Simulation summary

intermetallic Y3Pt4In4 (Immm, No. 71) / DFT-r2SCAN / bulk modulus B_0: 112 GPa
EuMn2As2 (europium manganese arsenide) (P-3m1, No. 164) / DFT-r2SCAN / bulk modulus B_0: 57 GPa
LaSb (P4/mmm) / r²SCAN+rVV10 / bulk modulus B_0: 63 GPa; vs expt.: LaSb (Fm-3m): bulk modulus = 71.5 GPa (powder, high-pressure X-ray diffraction)
CsCd4P3 (P4/mmm) / r²SCAN+rVV10 / bulk modulus B_0: 36 GPa